{"compound": "Ta2Sn", "space_group": "I4/mmm", "method": "DFT (PBEsol)", "calculated band gap Eg [eV]": 0.00}
{"compound": "ZrGeO4 (zirconium orthogermanate)", "space_group": "C2/m", "method": "hybrid DFT (HSE06)", "calculated band gap Eg [eV]": 5.56}
{"compound": "GeRu3Si2Ta3", "space_group": "P-62m", "method": "hybrid DFT (HSE06)", "calculated band gap Eg [eV]": 0.00}
{"compound": "Se5Ta", "space_group": "Cmcm", "system": "(100) plane strained biaxially by -0.5%", "method": "HSEsol", "calculated band gap Eg [eV]": 0.00}
{"compound": "CBr4N2S3", "space_group": "Pna21", "system": "at 2 GPa", "method": "HSE06+D3(BJ)", "calculated band gap Eg [eV]": 2.16}
{"compound": "PdZn4", "space_group": "Immm", "method": "hybrid DFT (HSE06)", "remark": "doubtful: it relaxed to a cell whose proportions differ from the given one's by over 8%", "calculated band gap Eg [eV]": 0.00}
{"compound": "NiO6Sr2Te", "space_group": "Immm", "system": "magnetic configuration: parallel", "method": "DFT (r2SCAN)", "calculated band gap Eg [eV]": 1.56, "measured": "NiO6Sr2Te (C2/m): band gap 3.71 eV (powder, 298 K, diffuse reflectance)"}
{"compound": "Ge2NpRh2", "space_group": "I4/mmm", "system": "(110) plane strained biaxially by +0.5%", "method": "DFT (r2SCAN)", "calculated band gap Eg [eV]": 0.00}
{"compound": "beta-moly disilicide", "space_group": "P6222", "system": "+1.5% [0001] uniaxial strain", "method": "DFT (r2SCAN)", "calculated band gap Eg [eV]": 0.20}
{"compound": "KNb3O9Rb2", "space_group": "P3m1", "system": "3 GPa", "method": "DFT (r2SCAN)", "calculated band gap Eg [eV]": 2.74}
{"compound": "F6RaRb", "space_group": "P-3", "method": "hybrid DFT (HSE06)", "calculated band gap Eg [eV]": 0.00}
{"compound": "MnN", "space_group": "I4/mmm", "method": "WC", "calculated band gap Eg [eV]": 0.00}
{"compound": "C2GePb5", "space_group": "Pm", "method": "BEEF-vdW", "calculated band gap Eg [eV]": 0.00}
{"compound": "Se8Sn3V", "space_group": "P-3m1", "system": "-2.25% (0001) biaxial strain, out-of-plane dimension fixed", "method": "PBEsol+DMFT", "calculated band gap Eg [eV]": 0.00}
{"compound": "ordered Mg0.125Hg0.5Zn0.375S", "space_group": "P3m1", "method": "DFT (PBEsol)", "calculated band gap Eg [eV]": 0.44}
{"compound": "ordered Hg0.5Zn0.5S0.5Se0.5", "space_group": "R3m", "system": "(0001) plane strained biaxially by +3%", "method": "PBE0", "calculated band gap Eg [eV]": 1.48}
{"compound": "ordered PbGe0.25Si1.75", "space_group": "P3m1", "system": "using the Sn4GeSi7 cell parameters", "method": "hybrid DFT (HSE06)", "calculated band gap Eg [eV]": 0.00}
{"compound": "Ge2Hf3Ni3Si", "space_group": "P-62m", "method": "PBEsol+DMFT", "calculated band gap Eg [eV]": 0.00}
{"compound": "CoPt", "space_group": "Pmma", "system": "20 GPa", "method": "DFT (LDA)", "calculated band gap Eg [eV]": 0.00, "measured": "CoPt (phase not stated) at ambient pressure: band gap 0 eV (metallic, no gap)"}
{"compound": "AuLi2", "space_group": "Immm", "method": "hybrid DFT (HSE06)", "calculated band gap Eg [eV]": 0.00}
{"compound": "InSe", "space_group": "C2/m", "system": "+2% uniaxial strain along [100]", "method": "EV93", "calculated band gap Eg [eV]": 1.51, "measured": "unstrained InSe (γ): band gap 1.25 eV (direct, bulk)"}
{"compound": "gamma-tellurium(IV) oxide", "system": "applied [010]–[100] shear of +6.75%", "method": "DD-r²SCANH", "calculated band gap Eg [eV]": 4.94, "measured": "unstrained TeO2 (amorphous): optical gap 3.44 eV"}
{"compound": "As2B7P3Sb2", "space_group": "R3m", "method": "ωB97X", "remark": "doubtful: the k-mesh, or the interpolation on it, may be too coarse", "calculated band gap Eg [eV]": 9.70}
{"compound": "AsS2", "space_group": "C2/m", "method": "GW (G0W0@r²SCAN)", "calculated band gap Eg [eV]": 1.63}
{"compound": "SeTe2", "space_group": "P63mc", "method": "HSE06+D3", "calculated band gap Eg [eV]": 0.85}
{"compound": "VS2 (vanadium(IV) sulfide)", "space_group": "Pa-3", "system": "magnetic configuration: parallel", "method": "hybrid DFT (HSE06)", "calculated band gap Eg [eV]": 1.83}
{"compound": "O10Si3Sr4", "space_group": "I4/mmm", "method": "DFT (r2SCAN)", "calculated band gap Eg [eV]": 4.17}
{"compound": "CsCuRb4Sb2", "space_group": "R-3m", "method": "hybrid DFT (HSE06)", "calculated band gap Eg [eV]": 1.34}
{"compound": "Pd3Au2Sn3", "space_group": "R-3m", "method": "hybrid DFT (HSE06)", "calculated band gap Eg [eV]": 0.00}
{"compound": "C6Nb2Si3W", "space_group": "P3m1", "system": "applied [11-20]–[0001] shear of +4.5%", "method": "DFT (LDA)", "calculated band gap Eg [eV]": 0.00}
{"compound": "ordered AgSn0.5Ge0.5SiP3", "space_group": "P1", "system": "P1 ordering, 43% unlike pairs", "method": "HISS", "calculated band gap Eg [eV]": 0.73}
{"compound": "C12H24N2S2", "space_group": "P-1", "system": "3 GPa", "method": "r²SCAN+rVV10", "calculated band gap Eg [eV]": 2.04}